Task: estimate the DFT-PBEsol result for Ti2MoAl in #225.
Answer: density of states within about 0.2 eV of the Fermi energy 0.708 states/eV per atom, ⟨vF⟩ 3.174 10⁵ m/s, directionally averaged bare plasma frequency 3.561 eV and direction-averaged ρλ 12.10 10⁻¹⁶ Ω m²

Q: What does mBEEF give for Pb2CdS2Se in #8 (remark: doubtful)?
A: The electron effective mass is 0.30 m₀.

Q: What does DFT-HSE06 give for ordered Hf0.25Zr0.5Ti0.25O2 in #111?
A: The calculated direct band gap is 5.135 eV.

Q: What does DFT-HSE06 give for PdGa2 in #140?
A: The volume per atom is 16.5 Å³ per atom.

Q: What does DFT-PBEsol give for K2PdBr4 in #139 (remark: without LO-TO splitting)?
A: The highest Γ-point phonon frequency is 257 cm-1.
In experiments on K2PdBr4 (P4/mmm), the highest zone-centre phonon is 254 cm⁻¹ (powder, far-infrared spectrum).

Q: What does DFT-PBEsol give for NaLiO in #216?
A: The enthalpy of formation is -1.43 eV/atom.

Q: What does PET-OMAD-S (machine-learned potential) give for Ba2AlGeP in #11?
A: The bulk modulus B0 is 34 GPa.

Q: What does DFT-HSE06 give for MgCdVO4 in #8?
A: The magnetic moment is 0.14 μB/atom.